A Sn_Pb center (5-fold site) in ordered Cs0.75Na0.25Pb (P21/m) (1 in 16) was studied in HSE06 hybrid DFT, where its theoretical widest gap near the Fermi level equals 0.942 eV and its theoretical gap between filled and empty levels equals 0.942 eV. Within HSE06 hybrid DFT, chalcopyrite AlCuS2 is found to have a theoretical widest gap near the Fermi level of 3.198 eV and a theoretical gap between filled and empty levels of 3.198 eV. When AlCuS2 (I-42d) is measured, the band gap is 3.5 eV (chalcopyrite, direct). A Cd_Zn center in ZnAg2GeS4 (Pmn21) (1 in 4) was studied in PBE0, where its theoretical widest gap near the Fermi level equals 2.546 eV and its theoretical gap between filled and empty levels equals 2.546 eV. Experimentally, undoped ZnAg2GeS4 (phase not stated) has a band gap of 2.5 eV (powder). Within HSE06 hybrid DFT, a Co_Hg center in beta-HgS (F-43m) (1 in 16) is found to have a theoretical widest gap near the Fermi level of 0.511 eV, a theoretical gap between filled and empty levels of 0.511 eV, a net spin moment of the cell of 3 μB and a largest spin moment on one atom of 2.552 μB. In experiments on HgS (F-43m), the optical gap is 0.54 eV (film, absorption edge from transmission and reflection). Within HLE17, a W_Sn center (site 2 of 2) in Sn2GeSiO8 (Imm2) (1 in 8) (remark: doubtful) is found to have a theoretical widest gap near the Fermi level of 1.270 eV. In substituting for Cd in MgCdZn2O4 (P2/m) (1 in 4) was studied in HSE06 hybrid DFT, where its theoretical widest gap near the Fermi level equals 1.896 eV and its theoretical gap between filled and empty levels equals 0.000 eV. Within HSE12s, O1-NiO2 (P-3m1) is found to have a theoretical widest gap near the Fermi level of 2.593 eV and a theoretical gap between filled and empty levels of 2.593 eV. Within r2SCAN meta-GGA, a sheet of HfTe5 is found to have a theoretical widest gap near the Fermi level of 0.603 eV and a theoretical gap between filled and empty levels of 0.603 eV. Within r2SCAN meta-GGA, an O_N center (next to 5 In and 1 Sc) in ordered Sc0.5In0.5N (Pmma) (1 in 16) is found to have a theoretical widest gap near the Fermi level of 1.521 eV and a theoretical gap between filled and empty levels of 0.000 eV. Within r2SCAN+rVV10, a Mo_Ga center (4-fold site) in alpha-Ga4GeO8 (C2/m) (25% Mo) is found to have a theoretical widest gap near the Fermi level of 2.034 eV and a theoretical gap between filled and empty levels of 0.000 eV. A Sb_P center in Au2BaP4 (Fddd) (1 in 16) was studied in B3LYP, where its theoretical widest gap near the Fermi level equals 1.192 eV and its theoretical gap between filled and empty levels equals 1.192 eV. Within B3PW91, a Se_I center (next to 2 In, 3 Rb and 1 Tl) in InTlRb2I4 (P2/m) (1 in 16) is found to have a theoretical widest gap near the Fermi level of 2.036 eV, a net spin moment of the cell of 1 μB and a largest spin moment on one atom of 0.201 μB. Within PBEsol+D3(BJ), Sb substituting for P (next to 4 In) in InGaPAs (P-4m2) (1 in 8) is found to have a theoretical widest gap near the Fermi level of 0.284 eV and a theoretical gap between filled and empty levels of 0.284 eV. Vanadium replacing Si in pyrite-type SiN2 (1 in 16) was studied in DD-PBE0 (remark: doubtful), where its theoretical widest gap near the Fermi level equals 2.371 eV and its theoretical gap between filled and empty levels equals 2.371 eV. An In_Sn center in ordered Sn0.125Ge0.625Si0.25 (Pmm2) (1 in 4) was studied in HSE06 hybrid DFT, where its theoretical widest gap near the Fermi level equals 0.263 eV and its theoretical gap between filled and empty levels equals 0.000 eV. Within r2SCAN meta-GGA, a neutral V_O center (site 2 of 3) in Zn3Sr2O5 (Immm) (50-atom cell) is found to have a theoretical widest gap near the Fermi level of 0.688 eV and a theoretical gap between filled and empty levels of 0.688 eV. A neutral Ge_Si center (site 2 of 5) in ordered Ge0.125Si0.875 (Pmma) (32-atom cell) was studied in HSE06 hybrid DFT, where its theoretical widest gap near the Fermi level equals 1.082 eV and its theoretical gap between filled and empty levels equals 1.082 eV. Within HSE06 hybrid DFT, a neutral Sb vacancy in a sheet of SiSbSe3 (30-atom cell) is found to have a theoretical widest gap near the Fermi level of 1.704 eV and a theoretical gap between filled and empty levels of 0.000 eV. Within r2SCANh, a neutral O interstitial in TeSe2 (C2) (24-atom cell) is found to have a theoretical widest gap near the Fermi level of 1.252 eV and a theoretical gap between filled and empty levels of 1.252 eV. Within HSE06 hybrid DFT, Ge substituting for B in chalcopyrite CuBSe2 (I-42d) (1 in 8) (remark: doubtful) is found to have a theoretical widest gap near the Fermi level of 1.048 eV. Within r2SCAN meta-GGA, ordered Mg0.5Zn0.5Se (Cm) is found to have a theoretical widest gap near the Fermi level of 2.427 eV and a theoretical gap between filled and empty levels of 2.427 eV. A P_Se center (next to 1 Ca, 4 Mg and 1 Mn) in MnMg2CaSe4 (Fmmm) (1 in 16) was studied in r2SCAN+rVV10, where its theoretical widest gap near the Fermi level equals 1.219 eV and its theoretical gap between filled and empty levels equals 0.224 eV. Within HISS, Pb substituting for Na in Cs3Na3As2 (R-3m) (1 in 12) is found to have a theoretical widest gap near the Fermi level of 0.665 eV and a theoretical gap between filled and empty levels of 0.665 eV. A neutral V_Sc center in InAlScYN4 (P2/m) (32-atom cell) was studied in HSE06 hybrid DFT, where its theoretical widest gap near the Fermi level equals 1.461 eV, its theoretical gap between filled and empty levels equals 0.000 eV, its net spin moment of the cell equals 3 μB and its largest spin moment on one atom equals 0.349 μB.